Calculated properties

We ran r2SCAN+rVV10 on zinc blende mercuric selenide (No. 216) and found that its average Bader charge of Hg is 0.43 e and its average Bader charge of Se is -0.43 e.
We ran r2SCAN+rVV10 on SnBaTe2 (No. 14) and found that its Ba 5p orbital occupancy per atom is 6.0, its occupied Ba 5p band center relative to the valence band maximum is -12.98 eV, its Sn 5s orbital occupancy per atom is 1.8, its occupied Sn 5s band center relative to the valence band maximum is -5.82 eV, its Sn 5p orbital occupancy per atom is 2.1 and its Te 5s orbital occupancy per atom is 1.8.
We ran r2SCAN+U shifted to the HSE06 gap on PdCoCuO4 (No. 74) and found that its RI (long-wavelength limit) is 3.56, its optical dielectric constant is 12.6, its index of refraction at 589 nm is 3.80, its double refraction at long wavelengths is 0.287, its birefringence (λ = 589 nm) is 0.639 and its E_onset (direct absorption, α = 1/μm) is 1.47 eV.
We ran r2SCAN+rVV10 shifted to the HSE06 gap on NpTeI (No. 59) and found that its refractive index along the a axis at 589 nm is 2.88, its b-axis refractive index at 589 nm is 3.44 and its n (E ∥ c, λ = 589 nm) is 2.66.
We ran r²SCAN on Y6Zn23P (Fm-3m) and found that its volume-normalized absorption cross section of a small nanosphere in water (400–700 nm) is 13 μm²/μm³ and its volume-normalized absorption cross section of a small nanosphere in water (700–1350 nm) is 4.3 μm²/μm³.
We ran r²SCAN on SnAu4Sb3 (No. 221) and found that its λ_dip (reflectance) is 690 nm and its reflectance at the dip minimum is 78 %.
When Au4InGeSb2 (Fmmm) is calculated with r²SCAN, the ρ × λ (worst axis) is 9.17 ×10⁻¹⁶ Ω m².
When CoAgS2 (No. 194) is calculated with r²SCAN, the average Bader charge of Ag is 0.31 e, the average Bader charge of Co is 0.82 e and the average Bader charge of S is -0.56 e.
We ran r²SCAN on Al4Ni2ScLa (No. 38) and found that its R at λ = 450 nm is 51 %, its R at λ = 550 nm is 53 %, its R at λ = 633 nm is 55 % and its R at λ = 650 nm is 55 %.
We ran r²SCAN on La5Pb3C (P63/mcm) and found that its electronic density of states N(E_F) with SO coupling is 0.90 per eV per atom.
We ran r²SCAN on NaGeO5P (No. 15) and found that its calculated band gap is 4.43 eV.
When CeTl2SbS4 (No. 74) is calculated with r2SCAN+rVV10, the Ce-site μ_spin magnitude (incl. SOC) is 0.96 μB.
When Mn4GaGeC2 (P-6m2) is calculated with r²SCAN, the R at λ = 450 nm is 47 %, the R at λ = 550 nm is 53 %, the R at λ = 633 nm is 53 % and the R at λ = 650 nm is 52 %.
When Cr2MnCsO8 (No. 2) is calculated with HSE06, the calculated E_g^dir is 2.81 eV.
When CuCl (Pa-3) is calculated with HSE06, the calculated E_g^dir is 2.18 eV and the calculated E_g^SOC is 2.12 eV. Experimentally, CuCl (F-43m) has a band gap of 3.4 eV (4 K) and a band gap of 3.4 eV (direct).
When Ir3Mn (No. 25) is calculated with r²SCAN, the magnetization M is 0.00 μ_B/atom.